[r²SCAN] La3Ag4In2 (space group C2/m): atomic volume = 25.8 Å³/atom
[r²SCAN] ZnCuRhNi (space group F-43m): atomic volume = 12.2 Å³/atom
[r²SCAN] CuPt2SrSi2 (space group P-3m1): atomic volume = 18.2 Å³/atom
[r²SCAN] Mg2Sc6O (space group Fm-3m): atomic volume = 20.9 Å³/atom
[r2SCAN+rVV10] C13H14AgF3N2O5S (space group P-1): atomic volume = 10.2 Å³/atom
[r²SCAN] PdYBa2O6 (space group Fm-3m): atomic volume = 14.5 Å³/atom
[r²SCAN] CuEr2B4O10 (space group P21/c): atomic volume = 8.9 Å³/atom; vs measured: volume = 8.94 Å³/atom (diffraction)
[r2SCAN+U] NbTaCrO6 (space group P42nm): atomic volume = 11.2 Å³/atom
[r²SCAN] Hg2RbFr2F7 (space group I4/mmm): atomic volume = 21.1 Å³/atom
[r2SCAN+rVV10] AcH2At (space group P-3m1): atomic volume = 23.7 Å³/atom
[r²SCAN] InAgY2 (space group P4/mmm): atomic volume = 25.4 Å³/atom
[r2SCAN+rVV10] ThCe3Cs3Se8 (space group R-3m): atomic volume = 37.0 Å³/atom
[r²SCAN] Sn4Pt4Ba (space group P42/n): atomic volume = 24.3 Å³/atom
[r²SCAN] Rh8MnY3 (space group R3m): atomic volume = 17.1 Å³/atom
[r²SCAN] Mg2Pd5As (space group Pbam): atomic volume = 15.1 Å³/atom
[r²SCAN] Ti5P3 (space group Pnma): atomic volume = 14.7 Å³/atom